TiSSe in I2$_{1}$2$_{1}$2$_{1}$, #24, +2% strain along [010], no Poisson relaxation / PBEsol (remark: without LO-TO splitting) / maximum zone-center phonon frequency (no LO-TO splitting): 419 1/cm
α-trizinc diphosphide in P4$_{2}$/nmc, #137, +2.4% [001] uniaxial strain / r2SCAN / direction-averaged hole mass m$_{h}$ (harmonic mean): 0.235 mₑ / strain energy per atom: 2.352 meV atom⁻¹ / axial stress under uniaxial loading (tensile positive): 1.914 GPa
intermetallic NpNi$_{2}$ in R$\bar{3}$m, #166, +0.5% [0001] uniaxial strain / r2SCAN / DOS near E$_{F}$ (about ±0.4 eV): 1.143 states/eV per atom / strain energy per atom: 0.204 meV atom⁻¹ / axial stress under uniaxial loading (tensile positive): 0.913 GPa
ordered Cs$_{3}$OCl$_{0.5}$Br$_{0.5}$ in Cmmm, #65 / TASK / conduction-band effective mass: 0.43 mₑ
CB$_{4}$Cl$_{6}$O in R3m, #160 / HSE06+D3 / calculated smallest direct gap: 5.480 eV / direction-averaged hole mass m$_{h}$ (harmonic mean): 4.351 mₑ
Al2Ga2S5Se in C2 / PET-OMat-S+D3(BJ) (machine-learned potential) / arithmetic mean of the Voigt and Reuss shear moduli: 38.14 GPa / Young's modulus (Voigt–Reuss–Hill average): 100.4 GPa / Poisson's ratio (Hill): 0.316 / v$_{L}$ (polycrystal): 5.975 km s⁻¹ / aggregate shear-wave velocity V$_{S}$: 3.100 km s⁻¹ / elastic Debye temperature θ$_{D}$: 393.4 K
sodium silver cobalt chloride Na$_{2}$AgCoCl$_{6}$ in P$\bar{3}$m1, #164 / B3LYP / calculated band gap: 2.86 eV
ordered Hf$_{0.25}$Ti$_{0.75}$O$_{2}$ in C2/m, #12 / PBEsol (remark: doubtful) / conduction-band effective mass: 0.91 mₑ
RbAlSe$_{2}$O$_{8}$ in P$\bar{3}$m1, #164, at a pressure of 8 GPa / HSE06 / calculated band gap: 5.43 eV
Mg$_{3}$S$_{2}$Se in P6$_{3}$mc, #186, at a pressure of 2 GPa / HSE06 / energy at which optical absorption first reaches 10 per micrometre: 5.463 eV / reflectance at 589 nm: 12.19 % / 589 nm refractive index: 2.073 / 589 nm extinction coefficient: 0.000 / 193 nm refractive index: 3.069 / 193 nm extinction coefficient: 1.102
Mg4Zn3O7 in R-3m, -3% biaxial strain in the (0001) plane / r2SCAN / out-of-plane strain normal to (0001): 1.650 %
VTi2C2 in P63/mmc / LDA / DOS near E$_{F}$ (about ±0.2 eV): 0.491 states/eV per atom
intermetallic IrMn in P4/mmm, #123, +3.6% shear deformation between [110] and [001] / PBEsol / magnetic moment per atom: 0.00 μB per atom
barium platinum iridium antimonide Ba$_{2}$PtIrSb$_{2}$ in P$\bar{6}$m2, #187 / MACE-MPA-0 (machine-learned potential) / arithmetic mean of the Voigt and Reuss shear moduli: 18.04 GPa / Young's modulus (Voigt–Reuss–Hill average): 48.95 GPa / second-order elastic constant C$_{11}$: 107.7 GPa / second-order elastic constant C$_{12}$: 87.18 GPa / second-order elastic constant C$_{13}$: 19.53 GPa / second-order elastic constant C$_{33}$: 78.72 GPa
BiGaTe3 in R3m / PBEsol / formation energy: 0.00 eV per atom
trimagnesium diphosphide in C2/m, #12 / mBJ / conduction-band effective mass: 0.47 mₑ
AgCuAlInSe$_{4}$ in I$\bar{4}$, #82 / r2SCAN / mean atomic volume: 24.5 Å³/atom
magnesium cobalt zinc oxide MgCoZn$_{4}$O$_{6}$ in P3, #143 / r2SCAN / calculated band gap: 0.23 eV
ordered In$_{0.25}$Al$_{0.75}$Sb$_{0.25}$As$_{0.75}$ in P3m1, #156 / PBEsol (remark: without LO-TO splitting) / maximum zone-center phonon frequency (no LO-TO splitting): 365 1/cm
barium niobium oxide Ba$_{2}$Nb$_{5}$O$_{9}$ in P4/mmm, #123, biaxial ε$_{∥}$ = +0.75%, (100) plane / BLYP / DOS near E$_{F}$ (about ±0.4 eV): 0.214 states/eV per atom
C$_{11}$H$_{7}$AuIN in P$\bar{1}$, #2, at a pressure of 2 GPa / r2SCAN+D3(BJ) / mean atomic volume: 11.2 Å³/atom [experiment: C11H7AuIN (P-1) at ambient pressure: volume 13.35 Å³/atom (296 K, diffraction)]
LiCuHgSiS$_{4}$ in I$\bar{4}$, #82 / PBEsol / formation energy: -0.66 eV per atom
SrEuAg2Cu2Ge4 in C222, No. 21 / HSEsol / magnetic moment per atom: 0.69 μB per atom
LaBiIn2O6 in Pmn21 / r2SCAN / conduction-band effective mass: 0.97 mₑ
LuCuBi2 in P4/nmm / SevenNet-0 (machine-learned potential) / mean atomic volume: 24.0 Å³/atom
Ni2RuAl4 in R3m / PBEsol / mean atomic volume: 13.4 Å³/atom
ordered K$_{2}$Na$_{0.5}$Li$_{0.5}$BP$_{2}$ in Cm, #8, at a pressure of 1 GPa / r2SCAN / mean atomic volume: 24.8 Å³/atom
AuAlF5 in P4/n / HSE06+D3(BJ) / mean atomic volume: 14.8 Å³/atom
LiSb$_{3}$O$_{4}$Br$_{2}$ in Amm2, #38, biaxial ε$_{∥}$ = +2%, (100) plane / HSE06 / calculated band gap: 2.58 eV
intermetallic IrRu$_{4}$Ag in P3m1, #156 / HISS / calculated band gap: 0.00 eV
InYO2 in Pmmm / SevenNet-0 (machine-learned potential) / maximum zone-centre vibrational frequency of the computational cell: 501.4 1/cm
Cd2Hg2ZnSe3S2 in Cm, -1% biaxial strain in the (100) plane / HSE06 / lattice constant a: 14.03 Å / lattice parameter b: 4.154 Å / cell parameter along the c axis: 10.25 Å / volumetric mass density: 6.284 g/cm³ / mean nearest-neighbour (NN) spacing: 2.515 Å / smallest first-neighbour distance of mercury: 2.557 Å